Computed values

Ge2SeSnTe2 (space group P3m1) by DFT-PBE -> lattice constant a 4.239 Å, cell parameter along the c axis 10.94 Å, calculated density 5.837 g/cm3, average nearest-neighbour interatomic distance 2.861 Å, minimum interatomic distance 2.856 Å
Cd2MgO3 (space group P-3m1) by DFT-PBE -> lattice constant a 3.242 Å, cell parameter along the c axis 8.112 Å
H2MgMoO5 (space group P-1) by DFT-PBE -> lattice constant a 5.743 Å, lattice parameter b 5.866 Å, cell parameter along the c axis 6.998 Å [measured: a = 5.662, b = 5.861, c = 6.869 Å (diffraction, on the paper's own axes)]
monoclinic RbTaO3 (space group C2/m) by DFT-PBEsol -> lattice constant a 9.609 Å, lattice parameter b 8.515 Å, cell parameter along the c axis 8.121 Å, lattice angle β of the conventional cell 95.09 ° [measured: a = 9.589, b = 8.505, c = 8.135 Å (X-ray diffraction, on the paper's own axes)]
SeTeW (space group P6_3mc), P atom occupying a Se lattice site, 1 out of 8 by r2SCAN+D3(BJ) -> lattice constant a 3.422 Å, cell parameter along the c axis 13.35 Å, doped-site bond distance d_avg, averaged over the 3 nearest neighbours 2.396 Å, atomic volume change ΔΩ/Ω0 -1.112 %
TiTaS2 (space group Imm2) by DFT-PBE -> lattice constant a 3.274 Å, lattice parameter b 6.533 Å, cell parameter along the c axis 5.682 Å, calculated density 8.005 g/cm3, average nearest-neighbour interatomic distance 2.496 Å, minimum interatomic distance 2.495 Å
Si5Sn (space group P3m1) by DFT-PBEsol -> lattice constant a 3.966 Å, cell parameter along the c axis 9.767 Å, calculated density 3.233 g/cm3, average nearest-neighbour interatomic distance 2.384 Å, minimum pair distance r_min (H atoms omitted) 2.339 Å
tetragonal BiLaOS2 by PBE+D3(BJ) -> lattice constant a 4.021 Å, cell parameter along the c axis 13.91 Å, calculated density 6.321 g/cm3, average nearest-neighbour interatomic distance 2.521 Å, average layer-to-layer distance 13.91 Å [measured: a = 4.065, c = 13.861 Å (tetragonal layered, CeOBiS2 type, 300 K, synchrotron powder XRD)]
N2VW (space group Pmm2), Sb atom occupying a W lattice site, 1 out of 8 by DFT-PBEsol -> lattice constant a 2.780 Å, lattice parameter b 2.821 Å, cell parameter along the c axis 4.852 Å, doped-site bond distance d_avg, averaged over the 6 nearest neighbours 2.301 Å, atomic volume change ΔΩ/Ω0 2.583 %
Mo2S2SeTe (space group P3m1) by PBE+D3(BJ) -> lattice constant a 3.259 Å, cell parameter along the c axis 12.62 Å
germanium carbide (space group Cm), In atom occupying a Ge lattice site (site 5 of 5), 1 out of 15 by DFT-r2SCAN -> lattice constant a 5.630 Å, lattice parameter b 3.252 Å, cell parameter along the c axis 13.46 Å, doped-site bond distance d_avg, averaged over the 4 nearest neighbours 2.171 Å, atomic volume change ΔΩ/Ω0 2.355 %
MoS4Ta (space group P-6m2) by PBE+D3(BJ) -> lattice constant a 3.228 Å, cell parameter along the c axis 12.00 Å